DFT results

Li3Al2 (space group R-3m), (0001) surface, 14.1 Å film by LDA -> work function 4.02 eV
ordered W0.5Mo0.5, (001)-oriented film, parent-cubic {110} orientation, thickness of about 13 Å, with replacement of the outermost molybdenum by rhenium by PBEsol -> work function 4.98 eV
fluorite-type CoSi2 (space group Fm-3m), (110) surface, 7.5 Å film by PBE -> work function 4.91 eV [experiment: CoSi2 (Fm-3m): work function 4.4 eV]
Mo2C (space group Pbcn), (010) surface, 6.1 Å film by BLYP -> work function 3.54 eV [experiment: Mo2C (phase not stated): work function 4.74 eV]
(11-20) V2CSi surface (space group #166), 8.6 Å thick layer by r²SCAN -> work function 4.13 eV
(001) rock-salt TiN surface, 10.4 Å thick layer by PBE -> work function 2.92 eV [experiment: TiN (Fm-3m): work function 3.74 eV]
(100) KHg2 surface (space group #74), 10.2 Å thick layer by PBEsol -> work function 3.00 eV
YCl (space group R-3m), sheet, 1 layer by LDA -> work function 5.06 eV
Co2PtPd (space group Pmmm), (110) surface, 4.4 Å film by PBEsol -> work function 5.10 eV
CoNiCu (space group Imm2), (100) surface, 6.2 Å film by PBEsol -> work function 4.55 eV
(110) FePd3 surface (space group #47), 8.9 Å thick layer by PBE -> work function 4.90 eV
(001) Hf2Au surface (space group #139), 5.8 Å thick layer by LDA -> work function 4.20 eV
(001) Fe2Si surface (space group #139), 13.2 Å thick layer by PBEsol -> work function 4.64 eV
C (space group #166), 2D form, 3-layer-thick film by rVV10 (remark: doubtful) -> work function 4.34 eV [experiment: C (graphene monolayer, P63/mmc): work function 4.4 eV (monolayer, UPS)]
(110) fcc Ca surface, 11.7 Å thick layer by PBEsol -> work function 2.51 eV [experiment: Ca (Fm-3m): work function 2.87 eV (photoelectric)]
PbSnSe2 (space group R-3m), (11-20) surface, 6.4 Å film by HSEsol -> work function 4.43 eV
(11-20) TaWN2 surface (space group #156), 9.2 Å thick layer by LDA -> work function 4.09 eV
IrV, (110)-oriented film, t ≈ 8 Å, outermost Ir atoms replaced with Al by PBE -> work function 4.39 eV
(110) TiVSi4 surface (space group #22), 6.1 Å thick layer by revPBE -> work function 4.08 eV
MnRuP2 (space group Pmn21), (100) surface, 5.9 Å film by PBEsol (remark: doubtful) -> work function 4.80 eV
Mg, (10-11) film, about 11 Å thick, with Zn for the outermost Mg by PBE+D3(BJ) -> work function 3.75 eV
InSbSe3, neutral In vacancy in a sheet, 35-atom cell by r²SCAN (remark: doubtful) -> work function 6.06 eV
HfSn2, (0001)-oriented film, t ≈ 13 Å, outermost Sn atoms replaced with Pb by PBEsol -> work function 3.83 eV
(10-11) RhPd surface (space group #166), 9.3 Å thick layer by PBEsol -> work function 5.12 eV
(0001) VGaSb surface (space group #151), 6.9 Å thick layer by PBEsol (remark: doubtful) -> work function 4.21 eV
(001) FeSi-type RuSi surface (space group #198), 11.7 Å thick layer by r2SCAN0 -> work function 4.77 eV
(11-20) WC-type MoP surface, 4.9 Å thick layer by PBEsol -> work function 4.77 eV
TiSi, (010)-oriented film, t ≈ 12 Å, outermost Ti atoms replaced with Zr by PBE -> work function 2.80 eV
GeSe, P-for-Se substitution in a sheet, on 1 of 18 sublattice sites by PBE -> work function 4.69 eV
TaVC2 (space group P4/mmm), (110) surface, 4.3 Å film by WC -> work function 3.65 eV
Fe2VN3 (space group P3m1), (11-20) surface, 4.5 Å film by PBE (remark: doubtful) -> work function 4.56 eV
BiSb3SeTe5, neutral Sb vacancy (site 2 of 3) in a sheet, 20-atom cell by LDA (remark: doubtful) -> work function 5.30 eV